{"formula": "SnSiGe₂(11-20) surface", "sg": "R3m", "case": "4.1 Å film, hydrogen-capped", "xc": "optB88-vdW", "ionization potential [eV]": 4.86}
{"formula": "β-gallium selenide", "case": "free-standing 2D crystal, 4 layers", "xc": "PBE+D3(BJ)", "ionization potential [eV]": 5.21, "experimental value": "GaSe (P-6m2): ionisation energy = 5.4 eV (ultraviolet photoemission in ultrahigh vacuum)"}
{"formula": "rock-salt MgS", "sg": "Fm-3m", "case": "(001) surface, 12.9 Å film", "xc": "HSE06@PBE", "ionization potential [eV]": 6.16}
{"formula": "alpha-gallium oxide(0001) surface", "sg": "R-3c", "case": "9.1 Å film", "xc": "PBE0@PBE", "ionization potential [eV]": 8.56}
{"formula": "beta-InSe", "sg": "P63/mmc", "case": "sheet, 2 layers", "xc": "r2SCAN+D3(BJ)", "ionization potential [eV]": 5.92}
{"formula": "InSc₃N₄(100) surface", "sg": "I4/mmm", "case": "4.5 Å film", "xc": "DFT-r2SCAN", "ionization potential [eV]": 4.03}
{"formula": "B2NP", "sg": "R3m", "case": "(11-20) surface, 5.8 Å film", "xc": "DFT-HSE06", "ionization potential [eV]": 5.88}
{"formula": "Bi₂OSe₂(100) surface", "sg": "P4/nmm", "case": "8.1 Å film", "xc": "DFT-PBE", "ionization potential [eV]": 5.21}
{"formula": "YF3", "sg": "P-3m1", "case": "(10-10) surface, 10.2 Å film", "xc": "DFT-PBE", "ionization potential [eV]": 8.69}
{"formula": "HgTe", "sg": "P3221", "case": "(10-10) surface, 11.0 Å film", "xc": "DFT-PBE", "ionization potential [eV]": 5.12, "experimental value": "HgTe (F-43m): ionisation energy = 5.5 eV (photoelectric threshold)"}
{"formula": "Zn₂SSe(11-20) surface", "sg": "P3m1", "case": "7.7 Å film", "xc": "DFT (LDA)", "ionization potential [eV]": 6.11}
{"formula": "GaAl₅Se₆", "case": "free-standing 2D crystal", "xc": "MS2", "remark": "doubtful", "ionization potential [eV]": 5.98}